Calculated properties

[r2SCAN+rVV10] Ta₂AuS₆ in C2/m: zz component of the Au electric-field-gradient tensor in its principal axis system = 14.9 ×10²¹ V/m², asymmetry parameter of the electric field gradient at Au = 0.21, modulus of the gold nuclear quadrupole coupling e²Qq/h = 197 MHz, highest pure quadrupole resonance frequency of gold = 99.2 MHz
[r2SCAN + SOC] AlInZn₃O₆ in R3m: undoped electrical conductivity over relaxation time along the a axis at 900 K = 8.4e-05 ×10¹⁸ per Ω m s, σ_c/τ (undoped, 900 K) = 5.4e-05 ×10¹⁸ per Ω m s
[r2SCAN+rVV10] Rh₃LaBa₇ in R3m: plasma frequency ω_p = 2.39 eV, v_F,rms = 4.18 ×10⁵ m/s, ρλ = 37.0 ×10⁻¹⁶ Ω m², min. plasma freq. = 2.39 eV, plasma frequency along the direction where it is highest = 2.41 eV, best-axis ρλ = 35.9 ×10⁻¹⁶ Ω m²
[r2SCAN with HSE06 band edges] ordered Sn₀.₂₅Ge₀.₇₅O₂ in Immm, Cl dopant on an O site, 4j site at (0.5, 0, 0.31), most favorable growth conditions for the defect (remark: further charges may be stable): E_form at the VBM (q = +1) = -0.21 eV
[r2SCAN+rVV10] AgOs2O2Br6 in Cm: visible light transmission (VLT) through a 10 nm film = 59 %
[r2SCAN with HSE06 band edges] InAl7N8 in Cm, interstitial N: (3+/2+) thermodynamic transition level above the valence band edge = 0.07 eV, (3+/2+) thermodynamic transition level below the conduction band edge = 4.46 eV
[r2SCAN] CuIrSrGe₂ in I4̄m2, 193Ir Mössbauer spectrum: nuclear quadrupole splitting of Ir = -1.83 mm/s, zz component of the Ir electric-field-gradient tensor in its principal axis system = -11.9 ×10²¹ V/m², asymmetry parameter of the electric field gradient at Ir = 0.00
[HSE06 + SOC] B₆C in R3̄m, electrons: max. power factor/τ (T = 300 K) = 6.0 ×10¹⁰ W/(m K² s), max. power factor/τ (T = 600 K) = 11 ×10¹⁰ W/(m K² s), max. power factor/τ (T = 900 K) = 15 ×10¹⁰ W/(m K² s)
[HSE06] amorphous aluminum-magnesium-oxygen (28.6 at.% Al, 14.3 at.% Mg and 57.1 at.% O), Cr dopant on a Mg site, mean of the individual site values (remark: this method missed its lab check; a learned potential made the glass): vertical level position in the gap measured from E_V, charge change +3 to +2 = 1.67 eV, vertical (Franck–Condon) +3 → +2 transition level below the CBM = 3.53 eV, vertical level position in the gap measured from E_V, charge change +2 to +1 = 2.59 eV, vertical (Franck–Condon) +2 → +1 transition level below the CBM = 2.59 eV, vertical level position in the gap measured from E_V, charge change +1 to 0 = 4.46 eV, vertical (Franck–Condon) +1 → 0 transition level below the CBM = 0.75 eV
[r2SCAN] Au₂RhMg₄ in R3̄m: zz component of the Au electric-field-gradient tensor in its principal axis system = -5.26 ×10²¹ V/m², asymmetry parameter of the electric field gradient at Au = 0.00, modulus of the gold nuclear quadrupole coupling e²Qq/h = 69.5 MHz, highest pure quadrupole resonance frequency of gold = 34.8 MHz
[HSE06 + SOC] ZnS in P3m1, electrons: thermoelectric power at 600 K and a carrier density of 1e+18 cm⁻³ = -376 μV/K, thermoelectric power at 600 K and a carrier density of 1e+19 cm⁻³ = -188 μV/K, thermoelectric power at 600 K and a carrier density of 1e+20 cm⁻³ = -62 μV/K
[GW (G0W0@HSE06)] SnZnCu₂Te₃Se in Cm: computed minimum direct band gap = 0.75 eV
[HSE06] ordered Ga₀.₇₅Al₀.₂₅P in I4̄2m, Ga self-interstitial: (3+/1+) thermodynamic transition level above the valence band edge = 0.73 eV, (3+/1+) thermodynamic transition level below the conduction band edge = 1.55 eV
[r2SCAN + SOC] CrOSe in C2/m: Cr orbital moment for magnetization along [−0.18 0 1] = -0.022 Bohr magnetons, Se orbital moment for magnetization along [−0.18 0 1] = 0.003 Bohr magnetons
[r2SCAN + SOC] CrTi₂B₆ in P6/mmm: chromium orbital moment m_orb for S ∥ c = -0.007 Bohr magnetons, m_L(Cr) with spins along the a direction = -0.016 Bohr magnetons
[r2SCAN] Ta2IrAu in P4/mmm, 197Au Mössbauer spectrum: nuclear quadrupole splitting of Au = -2.60 mm/s, zz component of the Au electric-field-gradient tensor in its principal axis system = -24.5 ×10²¹ V/m², asymmetry parameter of the electric field gradient at Au = 0.00
[r2SCAN + SOC] GaCo₃ in P6₃/mmc: gallium orbital moment m_orb for S ∥ c = -0.002 Bohr magnetons, m_L(Ga) with spins along the a direction = -0.001 Bohr magnetons
[r2SCAN] Ir₄NiW₃ in I4/mmm, 193Ir Mössbauer spectrum: nuclear quadrupole splitting of Ir = -0.07 mm/s, zz component of the Ir electric-field-gradient tensor in its principal axis system = -0.46 ×10²¹ V/m², asymmetry parameter of the electric field gradient at Ir = 0.41
[r2SCAN] Tl₃AsO₄ in P6₃: Tl root mean square displacement (1D RMSD) at 298 K = 0.162 Å, As root mean square displacement (1D RMSD) at 298 K = 0.130 Å, O root mean square displacement (1D RMSD) at 298 K = 0.166 Å
[r2SCAN] CaAgAuGa2 in Imm2, 197Au Mössbauer spectrum: nuclear quadrupole splitting of Au = 1.86 mm/s, zz component of the Au electric-field-gradient tensor in its principal axis system = 16.6 ×10²¹ V/m², asymmetry parameter of the electric field gradient at Au = 0.59
[r2SCAN] Cu₀.₃₁Zr₀.₂₇Zn₀.₂₆Si₀.₁₆ glass (remark: a learned potential made the glass; the density missed its lab check): mean coordination by solid-angle shells = 11.730, mean bond length by solid-angle shells = 2.787 Å
[r2SCAN with HSE06 band edges] Y3ONS2 in C2/m, F on S's site, site 4i at 0.22 0 0.15, in the growth that favours it most (remark: further charges may be stable): E_form at the VBM (q = +1) = -1.53 eV, E_form at the VBM (q = 0) = 1.63 eV
[r2SCAN] Cu₄PtNi₄ in I4/mmm: zz component of the Pt electric-field-gradient tensor in its principal axis system = 5.33 ×10²¹ V/m², asymmetry parameter of the electric field gradient at Pt = 0.26
[r2SCAN+rVV10] SnMgAsP in Cc: root mean square displacement (RMSD) of Mg along the crystallographic a axis at 298 K = 0.115 Å, rms displacement u_rms of Mg along [010] at T = 298 K = 0.115 Å, 298 K rms displacement ⟨u_c²⟩^(1/2) of magnesium atoms = 0.119 Å, root mean square displacement (RMSD) of Sn along the crystallographic a axis at 298 K = 0.101 Å, rms displacement u_rms of Sn along [010] at T = 298 K = 0.102 Å, 298 K rms displacement ⟨u_c²⟩^(1/2) of tin atoms = 0.097 Å
[r2SCAN] Mn₄Zn₃YO₁₂ in Im3̄: Curie temperature T_C = 171 K, magnetic transition temperature from mean-field theory (MFT) = 192 K, Θ_CW = 192 K, spin wave (SW) bandwidth W_SW = 41 meV, spin-wave exchange stiffness D = 167 meV Å², A_ex = 4.4 pJ/m
[r2SCAN] Ga₂Pt₂YBa in P3̄m1: zz component of the Pt electric-field-gradient tensor in its principal axis system = 29.9 ×10²¹ V/m², asymmetry parameter of the electric field gradient at Pt = 0.00
[HSE06] orthorhombic ZnSb in Pbca, N on Sb's site: (0/2-) thermodynamic transition level above the valence band edge = 0.29 eV, (0/2-) thermodynamic transition level below the conduction band edge = 0.33 eV
[r2SCAN] IrZrSr₂O₆ in Fm3̄m: total DOS at the Fermi energy calculated with SOC = 0.24 per eV per atom
[r2SCAN with HSE06 band edges] Sr2ZnWO6 in P21/c, Al on Zn's site, in the growth that favours it most (remark: further charges may be stable; The perfect crystal gains by a distortion that a defect or a carrier set off in another calculation, so it is probably unstable at 0 K, and these numbers are for the undistorted form): defect formation enthalpy with the Fermi energy at midgap = -0.84 eV
[HSE06 + SOC] Sr5Bi2O2 in P4/mmm: intrinsic S at 300 K = 34 μV/K
[PBE0] delafossite FeCuO₂: computed energy gap = 2.58 eV; vs experimental value: optical gap 1.47 eV (at an unstated temperature)
[r2SCAN+U+rVV10 shifted to the HSE06 gap] LiFe2Br6 in C2/c: index of refraction n for 589 nm light = 0.70, theoretical maximum power conversion efficiency of a 0.5 μm thick solar cell from direct absorption = 20.9 %